Formula  Space group  System  Functional  Remark  Result  measured
ZrSnAs2I2  P2/m, No. 10  +3% (100) biaxial strain  optB86b-vdW  -  density of electronic states g(E) within roughly 0.2 eV on either side of the Fermi level 0.618 states/eV per atom  -
CoPtAl  P3m1  -  EAM (force field)  doubtful: it relaxed to a cell whose proportions differ from the given one's by over 8%; without LO-TO splitting  top zone-centre optical mode 294 cm⁻¹  -
WMoSe4  P3m1  -  vdW-DF-cx  doubtful: it includes the strain energy of another functional's geometry  ΔEf -0.4 eV per atom  -
SnCdO2  P21/m, No. 11  -  r²SCAN+D3(BJ)  -  electron effective mass 0.40 m₀  -
Na3Li2CoO4  Pmn21, No. 31  -  PBE+U  -  net magnetization 0.0 μ_B/atom  -
SnC2O6  C222, No. 21  -  SevenNet-l3i5 (machine-learned potential)  -  lowest optical phonon frequency at Γ (imaginary shown as negative) -182.5 cm⁻¹  -
tetragonal cuprous sulfide  -  uniaxially strained by -1% along [110]  PBEsol  -  strain energy Es 0.352 meV/atom; uniaxial normal stress (compression negative) -0.789 GPa  -
monoclinic CoSb2  P21/c  +3% biaxial strain in the (001) plane  PET-OMat-S (machine-learned potential)  -  volume per atom 21 Å³/atom  -
Pb2ScTaS6  C2/m, No. 12  -  PBE  -  unit cell dimension a 11.79 Å; unit-cell parameter b 6.922 Å; c lattice constant 6.984 Å; density 5.971 g/cm3; mean nearest-neighbour distance 2.556 Å; lattice parameter β (conventional cell) 125.7 degrees  -
epsilon-titanium dihydride  -  -1% (110) biaxial strain  WC  -  calculated electronic band gap 0.0 eV  unstrained TiH2 (phase not stated): band gap = 0 eV (a metal, no gap)
In4Ga4SSe7  P3m1  at 8 GPa  PBE+D3(BJ)  -  relative volume variation -14.68 %  -
Ca2RhVO6  P4/mmm, No. 123  -  PBE  -  ΔEf -2.1 eV per atom  -
α-silicon nitride  -  +3% (0001) biaxial strain  PBE  -  calculated electronic band gap 4.0 eV  unstrained Si3N4 (P31c): optical gap = 5.6 eV (powder, diffuse reflectance edge)
Co2NiAl  P-6m2  -  PBE  -  density 7.252 g/cm3; mean nearest-neighbour distance 2.478 Å; unit cell dimension a 2.605 Å; c lattice constant 7.934 Å; ⟨dNN⟩ (Ni site, 12-fold coordination) 2.536 Å  -
ordered HgS0.5Te0.5  P3m1, No. 156  using the Cd2STe cell parameters  PBEsol  doubtful  Hill-averaged shear modulus GH 8.11 GPa; modulus of elasticity (Hill average) 23.16 GPa; C11 66.78 GPa; C12 48.17 GPa; C13 39.89 GPa; C33 87.44 GPa  -
InScO3  P3m1, No. 156  -  LAK  -  ΔEf -2.8 eV per atom  -